RuPt [R-3m], biaxial ε∥ = +0.5%, (0001) plane by r2SCAN (remark: without LO-TO splitting) => highest Γ-point phonon frequency 210 cm^-1
trigonal Se [P3₂21], [11-20] axis strained uniaxially by -0.75% by PBE+D3(BJ) (remark: without LO-TO splitting) => highest Γ-point phonon frequency 203 cm^-1 [experimental value: unstrained Se (chain-structured selenium, P3121): highest zone-centre phonon = 236 cm⁻¹ (powder, Raman spectroscopy)]